Simulation summary

compound	symmetry	case	method	remark	result	expt.
Ce2MnRuSi2	P-4m2	-	mBEEF	-	mean density of states in a window of roughly ±0.2 eV centred on E$_F$ 1.340 states/eV per atom	-
hexagonal InGaO$_3$	P6$_3$/mmc	-	HSE03	-	calculated VBM–CBM gap 2.98 eV	InGaO3 (β-Ga2O3 type, C2/m): band gap = 3.3 eV (approximate)
BaHfAsPO8	Cm	+1.6% biaxial strain in the (100) plane	DFT-HSE06	-	lattice parameter along the a axis 8.543 Å; length of lattice vector b 5.517 Å; c 8.059 Å; density 4.809 g/cm^3; mean distance to the closest neighbouring atom 1.733 Å; shortest P–neighbor distance in the first coordination shell 1.507 Å	-
monoclinic Y$_2$Cr$_2$C$_3$	C2/m	-1% biaxial strain in the (001) plane	DFT-r2SCAN	-	mean density of states in a window of roughly ±0.2 eV centred on E$_F$ 0.609 states/eV per atom; strain energy 2.286 meV/atom; avg. in-plane stress (+ = tension) -2.842 GPa	-
V5S4Se6	P3m1	-1.2% uniaxial strain along [1-100]	rev-vdW-DF2	-	mean density of states in a window of roughly ±0.4 eV centred on E$_F$ 0.659 states/eV per atom; strain energy 1.218 meV/atom; σ (uniaxial, tension positive) -1.762 GPa	-
Ca2CdCuO4	Cmmm	-	DFT-PBEsol	doubtful: two programs disagree under PBEsol	imaginary part of the refractive index at 589 nm 1.105	-
triclinic C$_6$H$_4$F$_4$Br$_2$As$_2$	P$\bar{1}$	-	r²SCAN+D3(BJ)-ATM	-	mean atomic volume 16.2 Å³ per atom	-
defect chalcopyrite CdAl2Se4	I-4	-	DFT-r2SCAN	-	mean atomic volume 26.0 Å³ per atom	volume = 25.20 Å³/atom (diffraction)
HgCu2SbS4	I-42m	-	DFT-PBEsol	-	ΔE$_f$ -0.19 eV atom⁻¹	-
hexagonal Mg$_2$CoAl	P6$_3$/mmc	-	PET-OMat-S (machine-learned potential)	-	elastic stiffness constant C$_{44}$ 50.56 GPa; Poisson's ratio (Voigt–Reuss–Hill average) 0.289; polycrystalline P-wave velocity 5.966 km/s; transverse elastic wave velocity in the polycrystal 3.248 km/s; elastic Debye temperature θ$_D$ 420.9 K	-
NpSi2	C2/c	+4.5% biaxial strain in the (001) plane, other dimensions held	DFT-PBEsol	doubtful: the result may have an error that comes from the set-up or the analysis	maximum site-projected spin moment 3.530 μB	-
rhombohedral KRuBi$_2$O$_6$	R3	-3.6% biaxial strain in the (0001) plane, other dimensions held	DFT-r2SCAN	-	magnetic moment 0.23 μB/atom	-
C3H6N8	P-1	-	r²SCAN+D3(BJ)	-	lattice parameter along the a axis 6.133 Å; length of lattice vector b 6.991 Å; c 7.866 Å; density 1.808 g/cm^3; mean distance to the closest neighbouring atom 1.165 Å; shortest C–neighbor distance in the first coordination shell 1.306 Å	-
tetragonal V$_8$Re	I4/mmm	-	HSE12s	-	mean atomic volume 13.1 Å³ per atom	-
SnSi5C6	R3	-2% uniaxial strain along [0001]	DFT-r2SCAN	-	mean atomic volume 11.0 Å³ per atom	-
rhombohedral Co$_2$CrGaO$_6$	R3	+0.8% biaxial strain in the (0001) plane	DFT-HSE06	-	strong-absorption onset (α = 10 μm⁻¹) 3.001 eV; reflectivity at 589 nm 29.54 %; refractive index at 589 nm 3.381; imaginary part of the refractive index at 589 nm 0.000; refractive index at 193 nm 2.097; imaginary part of the refractive index at 193 nm 1.234	-
tetragonal Ta$_5$VPt$_2$	P$\bar{4}$m2	spins alternating (100) planes	TM	doubtful: it includes the strain energy of another functional's geometry	ΔE with respect to the FM-initialized state 20.93 meV per V atom	-
tetragonal NbIr$_2$Al$_3$	P4/mmm	on the lattice of NbNi2Al3	PET-OMat-S (machine-learned potential)	-	polycrystalline shear modulus in the Voigt-Reuss-Hill approximation 133.1 GPa; Young's modulus (Voigt–Reuss–Hill average) 343.4 GPa; elastic stiffness constant C$_{11}$ 487.9 GPa; elastic stiffness constant C$_{12}$ 157.3 GPa; elastic stiffness constant C$_{13}$ 205.4 GPa; elastic stiffness constant C$_{33}$ 356.3 GPa	-
trigonal SiC	P3m1	+1.5% shear strain between [11-20] and [0001]	DFT-HSE06	-	calculated VBM–CBM gap 2.57 eV	unstrained SiC (phase not stated): band gap = 3.25 eV
orthorhombic Sn$_2$Si$_4$C$_5$Ge	Pmm2	at 15 GPa	DFT-r2SCAN	-	mean atomic volume 12.4 Å³ per atom	-
CuPTe₃	Cmc2₁	-	DFT (LDA)	-	ΔE$_f$ 0.14 eV atom⁻¹	-
Ti2SiAsTe2	P-4m2	-	BEEF-vdW	-	lowest ω$_{opt}$(Γ) (< 0 if imaginary) 65.29 cm⁻¹	-
tetragonal Nb$_5$Zn	P4/mmm	-	DFT-PBEsol	without LO-TO splitting	maximum zone-center phonon frequency (no LO-TO splitting) 226 cm⁻¹	-
BaFePtO6	P-31c	-	DFT-r2SCAN	-	density 6.218 g/cm^3; mean distance to the closest neighbouring atom 1.954 Å; lattice parameter along the a axis 5.111 Å; c 11.43 Å; average nearest-neighbor distance at the 6-coordinate Fe site 1.851 Å	-